Calculated properties

| Crystal | Space group | Case | experimental value | Method | Volume [A^3/atom] |
|---|---|---|---|---|---|
| rhombohedral KRhF6 | R-3, no. 148 | P = 5 GPa | - | DFT-r2SCAN | 12 |
| monoclinic Ba2YZrO6 | C2/m, no. 12 | - | - | DFT-HSE06 | 16 |
| Cs2Rb2BeAsP | R3m | +2.25% biaxial strain in the (0001) plane | - | DFT-r2SCAN | 41 |
| monoclinic SiC | C2/m, no. 12 | -1.2% uniaxial deformation along [100] | unstrained SiC (R3m): volume = 10.33 Å³/atom (diffraction) | OFR2 | 11 |
| MgIr2Sn2 | P-3m1 | - | - | MACE-MPA-0 (machine-learned potential) | 19 |
| RbO2Cl | Cmcm | -1% biaxial strain in the (001) plane | - | r2SCAN+D4 | 19 |
| Mg2Zn3SSe4 | R3m | +1.6% biaxial strain in the (10-10) plane | - | DFT-HSE06 | 24 |
| triclinic V2O5 | P-1, no. 2 | +2% uniaxial deformation along [100] | unstrained V2O5 (Pmmn): volume = 12.91 Å³/atom (diffraction) | HSE06+D3(BJ) | 13 |
| trigonal SnSi6C | P3m1, no. 156 | P = 5 GPa | - | DFT-HSE06 | 18 |
| monoclinic YZrSn2 | Pm, no. 6 | - | - | DFT-PBEsol | 24 |
| hexagonal CuAl5 | P-62m, no. 189 | - | - | optB88-vdW | 16 |
| tetragonal ScZrIn6 | P4/mmm, no. 123 | - | - | DFT-PBEsol | 22 |
| tetragonal SrMgO2 | P4/nmm, no. 129 | - | - | B3PW91 | 14 |
| Ca4ZnCdAs4 | Cm | - | - | SevenNet-0 (machine-learned potential) | 25 |
| WRuAg2 | I-4m2 | - | - | DFT-PBEsol | 15 |
| monoclinic Ti3Mo2WB6 | C2, no. 5 | - | - | HISS | 10 |